Simulation summary

At the PET-OMat-S (machine-learned potential) level, neutral antisite Al on the Sn sublattice (AlSn) in rhombohedral SnAlMo₂Ti₄ (space group #166) (vs. pure elements, 32 atoms/cell) shows a formation energy of -0.3 eV.
At the WC level, a (111) slab of face-centered cubic elemental ruthenium (thickness t = 6.6 Å) shows a N(E) within ~0.2 eV of E_F of 0.996 states/eV per atom.
According to PET-MAD-S 1.6+D3(BJ) (machine-learned potential), rhombohedral BiSbSeTe₂ (space group #160) has a volume per atom of 32 Å^3/atom.
At the r2SCAN meta-GGA level, rhombohedral ordered In₀.₅Ga₀.₅Te (space group #166) shows a N(E) within ~0.4 eV of E_F of 0.391 states/eV per atom.
In the lab, GaS (P63/mmc) shows an ionisation energy of 6.5 eV. At the HSE06@PBE level, a sheet of beta-GaS (space group P63/mmc) (3 layers) shows an ionization potential (IP) of 6.3 eV.
According to DFT-LDA, neutral antisite P on the As sublattice (PAs) in tetragonal ordered GaAs₀.₅P₀.₅ (space group #115) (vs. pure elements, 32 atoms/cell) has a formation energy of -0.2 eV.
At the DFT (PBE) level, a (100) slab of tetragonal NiLa₂S₄ (space group #139) (thickness t = 7.0 Å) shows a N(E) within ~0.2 eV of E_F of 0.516 states/eV per atom, a spin polarisation near the Fermi level of -56.41 % and a largest local spin magnetic moment μ_spin of 0.644 Bohr magnetons.
Measurements on MoSSe (Janus 1H monolayer, P3m1) find an optical gap of 1.75 eV (monolayer, 77 K, photoluminescence). At the DFT-LDA level, hexagonal MoSSe (space group #187) (biaxially strained by +2% in the (0001) plane) shows a calculated largest energy gap near the Fermi level of 0.408 eV and a calculated electronic gap between occupied and empty levels of 0.408 eV.
At the DFT-LDA level, a two-dimensional crystal of monoclinic indium(II) selenide (2L) shows an ionization potential (IP) of 5.6 eV.
At the r2SCAN meta-GGA level, a (112̄0) slab of ilmenite sodium metaantimonate (thickness t = 8.0 Å) shows an ionization potential (IP) of 7.2 eV.
Experimentally, SiC (phase not stated) has a formation enthalpy of -65.3 kJ/mol (298 K, marked uncertain). According to DFT (PBE), 2H-SiC (space group P63mc) has an E_form of -0.3 eV/atom.
At the PET-OMat-S+D3(BJ) (machine-learned potential) level, a Hg substitutional on Cd (HgCd) (site 2 of 2) in hexagonal Cd₂MgS₃ (space group #186) (on 1 of 12 sublattice sites) shows an energy of substitution of 1.0 eV.
At the DFT (PBEsol) level, neutral antisite P on the Ga sublattice (PGa) (site 2 of 3) in trigonal Ga₃BP₃Sb (space group #156) (32 atoms per supercell) shows a N(E) within ~0.4 eV of E_F of 0.228 states/eV per atom.
According to DFT-LDA, a sheet of ZrSeTe (space group P3m1) (1 layer) has a N(E) within ~0.2 eV of E_F of 0.247 states/eV per atom.
According to DFT (PBE), a (001) slab of cubic rhenium ditelluride (ReTe₂) (space group #205) (thickness t = 6.5 Å) has an E_vac − E_F of 4.0 eV.
According to SevenNet-l3i5 (machine-learned potential), B2 PtAl (space group Pm-3m) has a volume per atom of 15 Å^3/atom.
According to HSE06@PBE, a two-dimensional crystal of orthorhombic plumbous oxide (2L) has an ionization potential (IP) of 5.6 eV.
At the HSE06@PBE level, monoclinic SnPbCaSrO₆ (space group #8) shows a calculated E_gap of 2.0 eV.
According to DFT (PBE), an In substitutional on Si (InSi) in rhombohedral ordered Ge₀.₉Si₀.₁ (space group #160) (on 1 of 4 sublattice sites) (remark: doubtful) has a net spin magnetisation per cell of 0.411 Bohr magnetons and a largest local spin magnetic moment μ_spin of 0.035 Bohr magnetons.
According to DFT (PBE), a (112̄0) slab of trigonal Ge₆SiC (space group #156) (thickness t = 3.9 Å) has an ionization potential (IP) of 4.6 eV.
At the DFT (PBE) level, a (112̄0) slab of hexagonal Co₂PBr (space group #187) (thickness t = 4.9 Å) shows a surface energy γ of 0.5 J/m².
In the lab, HfO2 (phase not stated) shows an electron affinity of 2.5 eV. According to HSE06@PBE, a (001) slab of rutile hafnium(IV) oxide (space group #136) (thickness t = 8.1 Å) has a CBM depth below vacuum of 1.7 eV.
At the DFT (PBE) level, neutral antisite P on the Al sublattice (PAl) (4-fold site) in trigonal Al₂NP (space group #156) (36 atoms per supercell) shows a maximum displacement of a host atom from its unrelaxed position of 0.247 Å.
According to DFT (PBE), the (010) surface of SnSi2Ge3 (space group Cm) (8.1 Å film, hydrogen-capped) has a CBM depth below vacuum of 3.1 eV.